At the r²SCAN level, MgNb2O6 [Pbcn] (no spin) shows a formation enthalpy of -3.0 eV/atom. As measured, MgNb2O6 (Pbcn) has a formation enthalpy of -2576 kJ/mol (powder, DSC heat of reaction of MgO with Nb2O5). At the r²SCAN level, LaYCo$_{2}$C$_{2}$ [P4$_{2}$/mcm] shows a bulk modulus K of 121 GPa. At the r²SCAN level, Ti5Mn4 [C2/m] shows a bulk modulus K of 102 GPa. According to HSE06, Lu$_{6}$CdSnO$_{12}$ [R3] has a computed E$_{g}$^SOC of 4.78 eV, a crystallographic density D$_{x}$ of 9.10 g/cc and a signed distance to the hull of all other phases (positive above) of 50 meV/atom. At the r²SCAN level, Co$_{2}$Ni$_{13}$ [P$\bar{1}$] shows a magnetization M of 0.9 μB/atom. According to r²SCAN, Mn$_{7}$W$_{2}$N$_{9}$ [C2] has a shear modulus μ of 51 GPa and a Young's modulus E of 135 GPa. According to r²SCAN, K$_{3}$Mg$_{4}$Ga$_{4}$(NO)F$_{24}$·H$_{2}$O [P1] has a magnetization M of 0.0 μB/atom. At the r2SCAN+U level, La$_{5}$V$_{2}$O$_{12}$ [C2] (remark: the magnetic order is undecided) shows a magnetization M of 0.1 μB/atom. At the r²SCAN level, TaFeAl2 [P1] shows a maximum on-site magnetic moment of 2.64 μB, a magnitude of the spin polarization at the Fermi level of 6 % and an energy advantage of parallel spin alignment over the best alternative arrangement of -26 meV per magnetic atom. At the r²SCAN level, CrNiC [P21/m] shows a crystallographic density D$_{x}$ of 7.28 g/cc, a signed distance to the hull of all other phases (positive above) of 95 meV/atom, an atomisation energy per atom of 5.16 eV/atom and a N(E$_{F}$) of 0.66 per eV per atom. At the r²SCAN level, SrTi3Ag5 [Pmma] shows a volume per atom of 20 Å^3/atom. According to r²SCAN, the Sc$_{3}$GeSe$_{2}$(010) surface [Immm] has a surface energy of 0.7 J/m². At the r²SCAN level, Ba$_{2}$HfReN$_{5}$ [P2$_{1}$/m] shows a crystallographic density D$_{x}$ of 7.87 g/cc, a signed distance to the hull of all other phases (positive above) of -90 meV/atom and an atomisation energy per atom of 5.86 eV/atom. According to r²SCAN, thorium(IV) carbide [C2/m] has a magnetization M of 0.0 μB/atom. According to r²SCAN, GdSbO$_{3}$ [Pnma] has a volume per atom of 15 Å^3/atom. At the r²SCAN level, TiNbCrMnNi [P2$_{1}$/m] shows a magnetization M of 0.1 μB/atom. According to r²SCAN, GaAsSe [Pbam] has a volume per atom of 26 Å^3/atom. At the r²SCAN level, Ca$_{2}$YP [Immm] shows a maximum on-site magnetic moment of 0.06 μB, a magnetization of 0.02 T and a magnitude of the spin polarization at the Fermi level of 18 %. According to r²SCAN, B$_{5}$O$_{3}$N$_{3}$ [Ama2] has a crystallographic density D$_{x}$ of 2.21 g/cc, a signed distance to the hull of all other phases (positive above) of 30 meV/atom and an atomisation energy per atom of 6.77 eV/atom. According to HSE06, NaFeSe2 [C2/c] has a computed minimum vertical gap between the valence and conduction bands of 1.69 eV. At the r²SCAN level, Cr$_{3}$VS$_{8}$ [P6$_{3}$/mmc] shows a shear modulus μ of 22 GPa and a Young's modulus E of 54 GPa. According to r²SCAN, CdAs [Pbca] has a bulk modulus K of 59 GPa. At the r2SCAN+U level, AlCu15Fe3NO38Sc16Ti [Cm] shows a shear modulus μ of 49 GPa and a Young's modulus E of 134 GPa. At the r2SCAN+rVV10 level, titanium(IV) telluride [R$\bar{3}$m] shows a magnetization M of 0.0 μB/atom.